Ti3Ru4Al (space group I4/mmm), (100) surface, 6.4 Å film by r²SCAN+D3(BJ)-ATM -> density of states within about 0.2 eV of the Fermi energy 0.718 states/eV per atom
Al3 Cu1 Ru2 (space group P4/mmm), neutral antisite Al on the Cu sublattice (Al_Cu), 24-atom cell, from the pure elements by mBEEF (remark: doubtful: it includes the strain energy of another functional's geometry) -> formation enthalpy 0.50 eV
Cr1 Mg6 Ni1 O8 (space group P4/mmm) by r2SCAN -> density of states within about 0.4 eV of the Fermi energy 0.102 states/eV per atom, degree of spin polarisation around E_F -31.63 %, largest single-site spin moment (m_max) 3.115 Bohr magnetons
Ge1 Te4 Ti1 (space group Cmc2_1), 2D slab, 2 layers by HSE06+D3(BJ) -> calculated band gap E_g 0.97 eV
F3 Pd1 Tl1 (space group Pm-3m), neutral antisite Tl on the Pd sublattice (Tl_Pd), 40-atom cell by r2SCAN -> density of states within about 0.4 eV of the Fermi energy 0.216 states/eV per atom
Cd1 Ge1 O4 Zn1 (space group Cm), neutral Cd-site vacancy (V_Cd) (5-fold site), 28-atom cell, from the pure elements by r2SCAN -> formation enthalpy 4.72 eV
N3 Sr2 Ta1 (space group C2/c), N-site P (P_N) (site 1 of 4), 1 in 12 by DD-RSH-CAM -> calculated maximum gap around the Fermi energy 3.528 eV, calculated energy gap between occupied and unoccupied states 3.528 eV
Fe1 Nb1 Se2 (space group P2_1/c) by MACE-MPA-0 (machine-learned potential) (remark: doubtful: it includes the strain energy of another functional's geometry) -> formation enthalpy -0.53 eV per atom
Al3 Ga2 In1 Te6 (space group Cm) by r2SCAN -> ρ 5.792 g/cm³, mean distance to the closest neighbouring atom 2.875 Å, lattice parameter a 14.07 Å, lattice constant b 4.163 Å, lattice parameter c 11.92 Å, interaxial angle β in the conventional cell 115.3 deg
chalcopyrite ZnSiAs2 (space group I-42d) by HSE06 -> lattice parameter a 7.955 Å, lattice constant b 7.955 Å, lattice parameter c 10.92 Å, ρ 4.676 g/cm³, mean distance to the closest neighbouring atom 2.388 Å, mean Zn–neighbor distance (4 nearest neighbors) 2.465 Å; vs experiment: a = 5.61, c = 10.88 Å, density 4.72 g/cm³ (chalcopyrite, 298 K, X-ray)
LaAuS2 (space group Pbcm) by r2SCAN -> calculated maximum gap around the Fermi energy 1.599 eV, calculated energy gap between occupied and unoccupied states 1.599 eV
Y2Cu2O5 (space group C2/m), (010) surface, 5.8 Å film by HISS -> calculated minimum vertical band gap 0.621 eV
Pt3Al (space group Pm-3m), Ga substituting for Pt, 1 in 24 by r²SCAN+rVV10 -> density of states within about 0.4 eV of the Fermi energy 0.449 states/eV per atom
Nb2Ir9Rh (space group P4/mmm), neutral Rh vacancy, 48-atom cell, from the pure elements by HSE06 (remark: doubtful: it includes the strain energy of another functional's geometry) -> formation enthalpy 1.77 eV
hcp gold, (11-20) surface plane, 8.6 Å film by r2SCAN (remark: doubtful) -> surface formation energy 0.95 J/m^2; vs experiment: Au (fcc, Fm-3m): mean surface energy 1.4 J/m² (solid surface tension)
Cs2 I4 Mg1 (space group I4/mmm), (100) surface plane, 11.6 Å film by MACE-MPA-0 (machine-learned potential) -> surface formation energy 0.11 J/m^2